Crystal	Symmetry	System	observed	Theory	Mean atomic volume [Å³/atom]
dhcp gold	-	P63/mmc symmetry prior to optimization	Au (Fm-3m): volume = 16.88 Å³/atom (293 K, diffraction)	DFT-r2SCAN	17.6
Au2BNiSc	P4/mmm	-	-	vdW-DF3-opt2	15.1
CTaTi3	Pm-3m	-	-	vdW-DF-cx	14.8
GaLiPdZr	I-4m2	-	-	r2SCAN+D3(BJ)-ATM	15.5
FeTa3	P4/mmm	-	-	PET-OMat-S (machine-learned potential)	16.4
Pt2Ni2CuRu3	Fmmm	+2% biaxial strain in the (001) plane	-	DFT-HSE06	13.2
LiHfIrSn	F-43m	-	-	DFT-PBEsol	16.4
Au3GeRb	R3m	-	-	PET-OMat-S (machine-learned potential)	25.6